First-principles data

## SnRe3Ge2 (space group P6/mmm), in the unit cell of Mn3SnGe2
SevenNet-l3i5 (machine-learned potential) results
remark: without LO-TO splitting
top zone-centre optical mode: 342 cm⁻¹

## Zn4MgSe2Te3 (space group R3m), in the unit cell of MgCd4Se2Te3
DFT-PBEsol results
remark: without LO-TO splitting
top zone-centre optical mode: 234 cm⁻¹

## ordered Mg0.5Cd0.5O (space group R-3m), biaxially strained by +2.4% in the (0001) plane
DFT-PBEsol results
remark: without LO-TO splitting
top zone-centre optical mode: 472 cm⁻¹

## RhRu4MoNb2 (space group P4/mmm)
DFT-PBEsol results
remark: without LO-TO splitting
top zone-centre optical mode: 253 cm⁻¹

## Ti6Al2C (space group Fm-3m)
MACE-MPA-0 (machine-learned potential) results
remark: without LO-TO splitting
top zone-centre optical mode: 544 cm⁻¹

## MgZr2Rh (space group P4mm), +1% uniaxial strain along [110]
DFT-PBEsol results
remark: without LO-TO splitting
top zone-centre optical mode: 284 cm⁻¹

## L12 Pt3Ti (space group Pm-3m), +2% [111] uniaxial strain
PET-OMat-S (machine-learned potential) results
remark: without LO-TO splitting
top zone-centre optical mode: 174 cm⁻¹

## Ga3Rh2Ni (space group P4/mmm)
PET-OMat-S (machine-learned potential) results
remark: without LO-TO splitting
top zone-centre optical mode: 215 cm⁻¹

## CsNO3 (space group R3m)
DFT-PBEsol results
remark: without LO-TO splitting
top zone-centre optical mode: 1358 cm⁻¹

## B20 NiSi, -2.4% [001] uniaxial strain
DFT-HSE06 results
remark: without LO-TO splitting
top zone-centre optical mode: 391 cm⁻¹
measured: NiSi (Pnma): highest zone-centre phonon 398 cm⁻¹ (film, Raman scattering at room temperature)

## LuCoC2 (space group Amm2)
DFT-r2SCAN results
remark: doubtful: the differences between the cells may be largely numerical noise or rounding; without LO-TO splitting
top zone-centre optical mode: 1331 cm⁻¹

## Rb2SCl4IBr (space group I4mm)
DFT-r2SCAN results
remark: without LO-TO splitting
top zone-centre optical mode: 327 cm⁻¹

## SnSi6C (space group Pm), biaxially strained by -1.5% in the (100) plane
DFT-PBEsol results
remark: without LO-TO splitting
top zone-centre optical mode: 744 cm⁻¹

## ilmenite-type SnMgO3
SevenNet-l3i5 (machine-learned potential) results
remark: without LO-TO splitting
top zone-centre optical mode: 607 cm⁻¹

## K2NiF4-type Ca2SiO4
BEEF-vdW results
remark: without LO-TO splitting
top zone-centre optical mode: 683 cm⁻¹

## Rh3IrYCa (space group R3m), +2.4% shear, axes [0001] and [1-100]
DFT-PBEsol results
remark: without LO-TO splitting
top zone-centre optical mode: 265 cm⁻¹

## RbIrSe2 (space group R3m)
DFT-PBEsol results
remark: without LO-TO splitting
top zone-centre optical mode: 218 cm⁻¹

## Mn2Ge (space group P6_3/mmc), biaxially strained by +0.5% in the (0001) plane
DFT-r2SCAN results
remark: without LO-TO splitting
top zone-centre optical mode: 273 cm⁻¹

## FeSi-type RuSi (space group P2_13), -0.5% [110] uniaxial strain
PET-MAD-S 1.6 (machine-learned potential) results
remark: without LO-TO splitting
top zone-centre optical mode: 406 cm⁻¹

## MgCd2ZnO4 (space group R3m), +3.6% shear strain between [0001] and [11-20]
DFT-HSE06 results
remark: without LO-TO splitting
top zone-centre optical mode: 615 cm⁻¹

## SnY2MgO6 (space group R-3)
SevenNet-0 (machine-learned potential) results
remark: without LO-TO splitting
top zone-centre optical mode: 623 cm⁻¹

## ordered Hf0.5Ti0.5Fe2 (space group F-43m)
GAM results
remark: doubtful; without LO-TO splitting
top zone-centre optical mode: 380 cm⁻¹

## FeSc (space group Pm-3m)
HISS results
remark: without LO-TO splitting
top zone-centre optical mode: 208 cm⁻¹

## Bi2Ca3Ba3SbH3 (space group R32)
DFT-r2SCAN results
remark: without LO-TO splitting
top zone-centre optical mode: 771 cm⁻¹